Mg3Sn2ZnO6 (space group P4mm) (at 4.5 GPa) was studied in LDA, where its mean electron effective mass equals 0.30 m_e.
Within HSE06, CdCaPH (space group P6_3mc, No. 186) (-1% biaxial strain in the (0001) plane) is found to have a calculated band gap of 1.86 eV.
Within PBEsol, Ti3AlC (space group Pm-3m) is found to have a volume of 14.2 Å³/atom.
CoRb2F4 (space group I4/mmm, No. 139) was studied in r2SCAN, where its density of states within about 0.2 eV of the Fermi level equals 0.613 states/eV per atom, its spin polarisation near the Fermi level equals -100 % and its largest spin moment on one atom equals 2.749 μB.
C4H12Si (space group Pnma) (at 2 GPa) was studied in HSE06+D3, where its calculated band gap equals 7.66 eV.
Within r2SCAN+D3(BJ), C8H18N2Te4 (space group C2/m, No. 12) is found to have a hole mass (harmonic mean over directions) of 1.181 m_e.
InZr5 (space group Cmmm, No. 65) (on the lattice of Ti5In) was studied in vdW-DF-C09, where its density of states within about 0.2 eV of the Fermi level equals 0.887 states/eV per atom.
Within vdW-DF-C09, MoTiNbS6 (space group P3m1, No. 156) (-2% biaxial strain in the (0001) plane) (remark: doubtful: the average over energy may be far from the value at the Fermi level itself, and can even change the other way) is found to have a density of states within about 0.2 eV of the Fermi level of 0.411 states/eV per atom.
Bi4Te3 (space group R-3m) was studied in r2SCAN+D3(BJ), where its volume equals 35.0 Å³/atom.
C14H14Cl2N2OZn (space group P-1, No. 2) was studied in HSE06+D3, where its calculated smallest direct gap equals 2.855 eV.
rubidium uranate (space group I4/mmm, No. 139) was studied in r2SCAN, where its hole mass (harmonic mean over directions) equals 2.782 m_e.
AlCoRuV (space group P4mm, No. 99) was studied in r2SCAN, where its bulk modulus equals 214 GPa.
Experimentally, CaAuGa (Pnma) has a volume of 21.31 Å³/atom (diffraction). CaAuGa (space group Pnma) was studied in SevenNet-l3i5 (machine-learned potential), where its volume equals 21.9 Å³/atom.
Within r2SCAN, Al5Pt2Ti (space group I4/mmm, No. 139) is found to have a volume of 15.1 Å³/atom.
ZnMn2C (space group R-3m, No. 166) was studied in PET-OMat-S (machine-learned potential), where its shear modulus (Hill average) equals 69.95 GPa, its Young's modulus (Hill average) equals 181.8 GPa, its elastic constant C11 equals 265.7 GPa, its elastic constant C12 equals 91.10 GPa, its elastic constant C13 equals 103.1 GPa and its elastic constant C33 equals 236.1 GPa.
Au4CaP2 (space group Cmmm, No. 65) was studied in r2SCAN, where its density of states within about 0.2 eV of the Fermi level equals 0.197 states/eV per atom.
Pb2ZrTiO6 (space group P4/mmm) was studied in WC, where its hole mass (harmonic mean over directions) equals 0.427 m_e.
Within r2SCAN, Ag5Cr (space group Cmmm, No. 65) (spins up-up-down) is found to have a density of states within about 0.4 eV of the Fermi level of 0.258 states/eV per atom, a spin polarisation near the Fermi level of -0.29 %, a largest spin moment on one atom of 4.021 μB and an energy relative to the parallel start of -6.484 meV per Cr atom.
Within HSE12s, Sn2AuCo9 (space group P-3m1, No. 164) is found to have a net magnetic moment of 1.41 μB/atom.
AlB5N6 (space group P3m1) (at 6 GPa) was studied in PBEsol, where its change in volume equals -1.731 %.
Within PBEsol, Sr2CdO3 (space group C2/m, No. 12) (remark: doubtful) is found to have a hole mass (harmonic mean over directions) of 1.192 m_e.
Sn2CdO2Cl2 (space group C2/m, No. 12) was studied in rev-vdW-DF2, where its calculated smallest direct gap equals 2.136 eV.
Ca3BaO4 (space group Cmmm, No. 65) (at 4.5 GPa) was studied in HSE06, where its calculated smallest direct gap equals 4.290 eV.
Within PBEsol, Nb7Mo (space group I4/mmm) is found to have a bulk modulus of 193 GPa.